1. dizirconium silicide (space group I4/mcm): PBEsol density of states within about 0.4 eV of the Fermi level 0.586 states/eV per atom, highest zone-centre vibration of the computed cell 339.1 cm⁻¹
2. Ag<sub>2</sub>HgSnS<sub>2</sub>Se<sub>2</sub> (space group Fmm2), (001) biaxial strain, ε = +2.4%: PBEsol0 calculated band gap 1.1 eV
3. KNaCa2I2Br4 (space group Amm2): SevenNet-0 (machine-learned potential) formation energy -1.9 eV per atom
4. Ca<sub>2</sub>Mg<sub>3</sub>Pd (space group R-3m): HSE06 calculated band gap 0.0 eV
5. NbRh3 (space group Pm-3m), -3% biaxial strain in the (111) plane: PET-OMat-S (machine-learned potential) volume 14 Å³ per atom; vs expt.: unstrained NbRh3 (Pm-3m): volume = 14.43 Å³/atom (diffraction)
6. MnIrCoGe (space group F-43m), under 9 GPa pressure: HSE06 lowest optical phonon at the zone centre (negative if imaginary) 191.5 cm⁻¹
7. LaCuIn (space group P6<sub>3</sub>/mmc): r²SCAN (remark: doubtful: it relaxed to a cell whose proportions differ from the given one's by over 8%; without LO-TO splitting) highest zone-center phonon 164 cm⁻¹
8. Bi2WO6 (space group Aea2), -0.75% uniaxial strain along [010]: HSE06 calculated smallest direct gap 3.289 eV
9. MgZnO2 (space group R3m), -2% biaxial strain in the (0001) plane: LDA electron effective mass 0.26 electron masses
10. NaRbBi<sub>2</sub>Te<sub>4</sub> (space group C2): PBEsol electron effective mass 0.34 electron masses
11. LiCuHgSnS<sub>4</sub> (space group I-4): AM05 calculated smallest direct gap 0.413 eV
12. CoAlF₅ (space group #71): vdW-DF2 largest spin moment on one atom 2.709 μB